Computed values

Ni (nickel), (111) thin film, about 10 Å thick, with silver in place of the outermost nickel by DFT (PBE) -> E_vac − E_F 4.80 eV
Nb (columbium), (311)-oriented surface, 5.5 Å thick by DFT (PBEsol) -> E_vac − E_F 3.69 eV [experiment: work function = 4.29 eV ((311) face)]
S4SbV (P-6m2, hexagonal), Hg substitutional on Sb (Hg_Sb), sublattice concentration 1/4 by DFT (LDA) (remark: doubtful) -> total magnetic moment per cell 0.180 μB
dhcp cobalt metal (P63/mmc, hexagonal), (0001)-oriented surface, 14.1 Å thick by DFT (PBE) -> magnetic moment per atom 1.64 μB per atom
Al3P2As (Imm2), (010) surface, 5.9 Å film by HSE06@PBE -> E_vac − E_CBM 4.97 eV
PbF4 (I4/mmm), sheet, 3 layers by DFT (LDA) -> cleaving energy 0.48 J m-2
C2MoSi (R3m, rhombohedral), (11-20)-oriented surface, 4.7 Å thick by DFT (PBE) -> average nearest-neighbor distance 1.881 angstrom, separation of the film's two opposite outermost atomic planes 3.334 angstrom, shortest interatomic distance d_min 1.822 angstrom
Ag3Al4 (I4/mmm), neutral N interstitial, 35-atom cell by DFT (PBEsol) -> maximum host-atom displacement Δr_max 0.296 angstrom
Y2O3 (R-3c), (0001) surface, 5.1 Å film by DFT (PBE) -> average nearest-neighbor distance 2.112 angstrom, separation of the film's two opposite outermost atomic planes 3.738 angstrom, shortest interatomic distance d_min 2.070 angstrom
nickel molybdenum phosphide NiMoP2 (P63/mmc, hexagonal) by PET-OMat-S (machine-learned potential) -> ΔE_f -0.57 eV atom⁻¹
B4C2FeLu2Ni3 (C222, orthorhombic) by PET-OMat-S (machine-learned potential) -> cell volume per atom 10.6 Å^3/atom
CaBi2 (Cmcm), (001) surface, 11.3 Å film by r2SCAN+D3(BJ) -> N(E) within ~0.2 eV of E_F 0.562 states/eV per atom
mercury zinc selenide Hg2ZnSe3 (C2, monoclinic), Al substitutional on Zn (AlZn), 11.1% Al substitution by DFT (r2SCAN) -> lattice parameter a 6.765 angstrom, cell length b 4.590 angstrom, lattice parameter c 9.854 angstrom, average distance from the dopant site to its 4 nearest neighbors 2.438 angstrom, lattice volume change on a per-atom basis -0.824 %
rock-salt zirconium(III) nitride (Fm-3m, cubic) by DFT (PBE) -> N(E) within ~0.4 eV of E_F 0.336 states/eV per atom, isotropic shear modulus μ (Hill approximation) 151.0 GPa, VRH-averaged elastic modulus E 377.3 GPa, elastic constant C11 542.9 GPa, elastic constant C12 104.7 GPa, elastic constant C44 117.2 GPa [experiment: shear modulus = 160 GPa, Young's modulus = 510 GPa (fcc), C11 = 471 GPa (rock salt), C12 = 88 GPa (rock salt), C44 = 138 GPa (295 K, neutron scattering)]
ordered Sc0.6In0.4N (C2/m, monoclinic) by PET-OMat-S (machine-learned potential) -> lowest zone-centre optic mode frequency (negative when imaginary) 110.2 cm⁻¹
Mg3NiC4 (Immm), (010) surface, 10.8 Å film by DFT (PBEsol) -> E_vac − E_F 3.86 eV
zirconium molybdenum sulfide ZrMoS4 (Pmma, orthorhombic), Br substitutional on S (BrS) (next to 2 Mo and 1 Zr), 6.25% Br substitution by PBE+D3(BJ) -> N(E) within ~0.4 eV of E_F 0.510 states/eV per atom
tantalum niobium oxide Ta4Nb2O15 (Cm, monoclinic) by DFT (r2SCAN) -> cell volume per atom 12.9 Å^3/atom
GeSi2O6 (C2), neutral Ge vacancy, 36-atom cell, from the pure elements by MACE-MPA-0 (machine-learned potential) -> ΔE_f 12.41 eV
Ta2O5 (ditantalum pentoxide) (Cmmm, orthorhombic) by DFT (r2SCAN) -> computed largest eigenvalue gap in the neighborhood of the Fermi level 2.589 eV, computed E_gap (HOMO-LUMO) 2.589 eV [experiment: Ta2O5 (phase not stated): band gap = 3.9 eV]
tungsten aluminum nitride WAlN2 (P3m1, trigonal) by DFT (PBE) -> lowest zone-centre optic mode frequency (negative when imaginary) 173.4 cm⁻¹
zinc-blende Si0.5Ge0.5, Ga substitutional on Si (GaSi), 6.25% Ga substitution by DFT (PBE) -> lattice parameter a 5.622 angstrom, average distance from the dopant site to its 4 nearest neighbors 2.464 angstrom, lattice volume change on a per-atom basis 0.506 %
diamond (carbon), (110)-oriented surface, H-terminated 3.8 Å slab by r2SCAN+D3(BJ)-ATM -> VBM depth below vacuum 3.90 eV
Li (elemental lithium), (110) thin film, about 10 Å thick, with lead in place of the outermost lithium by DFT (PBEsol) -> E_vac − E_F 4.15 eV
gallium aluminum indium nitride Ga3AlIn2N6 (P31m, trigonal) by DFT (PBEsol) -> lattice parameter a 5.687 angstrom, lattice parameter c 5.328 angstrom, density ρ 6.117 g/cc, average nearest-neighbor distance 1.949 angstrom, shortest interatomic distance d_min 1.860 angstrom
tungsten titanium oxide WTiO4 (Cmmm, orthorhombic) by MACE-MPA-0 (machine-learned potential) (remark: doubtful: it relaxed to a cell whose proportions differ from the given one's by over 8%) -> cell volume per atom 11.6 Å^3/atom
wurtzite GaN (P63mc), neutral H interstitial, 36-atom cell, Ga-rich by SevenNet-0 (machine-learned potential) -> ΔE_f 1.86 eV
Sc2O3 (C2/m), N substituting for O (4-fold site), 1 in 18 by DFT (PBEsol) -> total magnetic moment per cell 1 μB, maximum local spin moment 0.555 μB
C14 Mn2Ta, (10-10)-oriented surface, 4.1 Å thick by DFT (PBEsol) (remark: doubtful) -> E_vac − E_F 4.39 eV
ordered PtSe1.25S0.25Te0.5, two-dimensional crystal by DFT (LDA) (remark: doubtful: it includes the strain energy of another functional's geometry) -> ΔE_mix vs. isostructural 2D Pt2Se3Te and 2D Pt2S3Te -1.837 meV per atom
ordered SnTe0.75S0.25 (Pm-3m, cubic) by DFT (PBE) (remark: doubtful: it includes the strain energy of another functional's geometry) -> enthalpy of mixing ΔH_mix from the Fm-3m end members SnTe and SnS 55.38 meV per atom
H2KP (P21/m, monoclinic) by DFT (PBEsol) (remark: doubtful: it includes the strain energy of another functional's geometry) -> ΔE_f -0.28 eV atom⁻¹